formula; symmetry; system; method; remark; result; lab value
MnRuP2; P21/m; -3% biaxial strain in the (100) plane; PET-MAD-S 1.6 (machine-learned potential); -; volume 11.7 Å³/atom; -
rhombohedral YIn3O6; R3, no. 146; -; r²SCAN+rVV10; -; calculated smallest direct gap 2.719 eV; -
InAl3O6; R-3; R-3 order with 50% unlike pairs; PBE; -; "density 4.933 g/cm³; mean distance to the nearest neighbour 1.914 Å; lattice constant a 5.003 Å; lattice constant c 27.18 Å"; -
monoclinic AgPt3Au2; C2, no. 5; +1.6% isotropic strain within the (001) plane; r2SCAN; -; "lattice constant a 5.001 Å; lattice constant b 8.702 Å; lattice constant c 4.813 Å; density 18.23 g/cm³; mean distance to the nearest neighbour 2.792 Å; shortest distance from Ag to its first shell of neighbours 2.817 Å"; -
orthorhombic AgCu3O2; Cmce, no. 64; ε_[100] = -1%, uniaxial; PBEsol; doubtful; lattice constant b 6.883 Å; -
orthorhombic Sb2Te3; Pnma, no. 62; -; PBE+D3(BJ); -; "shear modulus (Hill average) 11.62 GPa; Young's modulus (Hill average) 30.66 GPa; Poisson's ratio (Hill average) 0.319"; Sb2Te3 (R-3m): shear modulus = 18 GPa (polycrystal, 300 K, resonant ultrasound), Young's modulus = 45 GPa (polycrystal, 300 K, resonant ultrasound)
WSSe; -; two-dimensional crystal, biaxial strain ε∥ = -2.4%; WC; doubtful; electron affinity 4.05 eV; -
ScTaO4; Cmmm; -1% biaxial strain in the (100) plane; MACE-MPA-0 (machine-learned potential); -; volume 12.0 Å³/atom; -
Co4Ag3Al7; P3m1; on the lattice of Co4Cu3Al7; PBE; doubtful; net magnetic moment 0.18 μB/atom; -
hexagonal Sc6GaTe2; P-62m, no. 189; -; r2SCAN; -; volume 22.5 Å³/atom; -
orthorhombic RuNiCu2Al4; Pmmm, no. 47; -; PBEsol; -; volume 12.7 Å³/atom; -
gamma-Si3N4; Fd-3m, no. 227; -; SCAN; doubtful: it includes the strain energy of another functional's geometry; energy relative to the P63/m structure 160.5 meV/atom; -
HfZrMo2O8; Pmmm; -; PBEsol; doubtful; largest spin moment on one atom 1.211 μB; -
Bi2Al4O9; Pbam; +1% biaxial strain in the (001) plane; r2SCAN; -; calculated band gap 3.25 eV; -
rhombohedral ordered MgS0.5Se0.5; R3m, no. 160; -; HSE06; -; calculated band gap 3.75 eV; -
tetragonal InBPAs; P-4m2, no. 115; -; PBEsol; doubtful; density of states within about 0.2 eV of the Fermi level 0.094 states/eV per atom; -
Na3NbO8; I-42m; -; SevenNet-l3i5 (machine-learned potential); -; lowest optical phonon at the zone centre (negative if imaginary) -51.03 cm⁻¹; -
wurtzite BP; -; at 10 GPa; LDA; -; volume 10.8 Å³/atom; BP (F-43m) at ambient pressure: volume = 11.68 Å³/atom (diffraction)
Zr2SSeTe2; P3m1; +1% uniaxial strain along [1-100]; PBE+D3(BJ); -; mean transverse strain -0.333 %; -
tetragonal Fe6PtAu; P4/mmm, no. 123; -; PBEsol; -; bulk modulus 193 GPa; -
Ag3Cu3SnSb; Pmm2; -; PET-OMat-S (machine-learned potential); -; formation energy 0.08 eV/atom; -
orthorhombic TiSi2; Immm, no. 71; -; PBE; -; "density of states within about 0.2 eV of the Fermi level 0.457 states/eV per atom; mean Fermi velocity 5.960 10⁵ m/s"; -
InGaSb2; P3m1; -3% biaxial strain in the (10-10) plane; LDA; -; volume 29.6 Å³/atom; -
stishovite (SiO2); P4_2/mnm, no. 136; -; PBEsol; -; volume 7.9 Å³/atom; volume = 7.75 Å³/atom (diffraction)
hexagonal CoPd; P-6m2, no. 187; ε_[11-20] = -2.4%, uniaxial; PBEsol; -; "lattice constant a 2.655 Å; lattice constant c 4.209 Å; density 10.87 g/cm³; mean distance to the nearest neighbour 2.589 Å; shortest distance from Pd to its first shell of neighbours 2.589 Å; longest distance from Pd to its first shell of neighbours 2.655 Å"; -
trigonal C5Si; P3m1, no. 156; -; PBEsol; -; "lattice constant a 2.715 Å; lattice constant c 6.754 Å; density 3.395 g/cm³; mean distance to the nearest neighbour 1.585 Å; shortest distance from C to its first shell of neighbours 1.525 Å; longest distance from C to its first shell of neighbours 1.649 Å"; -
monoclinic TiSiO4; C2, no. 5; +1.5% isotropic strain within the (100) plane; MACE-MPA-0 (machine-learned potential); -; volume 19.0 Å³/atom; -
orthorhombic FeSbS4; Cmmm, no. 65; -; PBE; -; formation energy -0.02 eV/atom; -
tetragonal SnBiSbS4; I-4m2, no. 119; at 3 GPa; optB88-vdW; -; volume 25.3 Å³/atom; -
rhombohedral GeSi13; R3m, no. 160; -; PET-OMat-S (machine-learned potential); -; "elastic constant C44 52.71 GPa; Poisson's ratio (Hill average) 0.218; Vickers hardness (empirical estimate) 8.885 GPa; longitudinal speed of sound in a polycrystal 8.050 km/s; transverse speed of sound in a polycrystal 4.834 km/s; elastic Debye temperature 580.6 K"; -
trigonal TiO2; P3_121, no. 152; -; r²SCAN+D3(BJ)-ATM; -; "mean electronic relative permittivity 3.380; long-wavelength refractive index (mean over directions) 1.839; birefringence (extraordinary less ordinary index) 0.033"; "TiO2 (phase not stated): refractive index = 2.71 (polymorph), size of the birefringence = 0.287 (single crystal); TiO2 (rutile, P42/mnm): electronic permittivity = 7.37 (weighted mean over directions)"
KO4Cl; F-43m; at 4.5 GPa; PBE+D3(BJ); -; calculated smallest direct gap 5.540 eV; KO4Cl (Pnma) at ambient pressure: band gap = 6.0 eV (approximate value)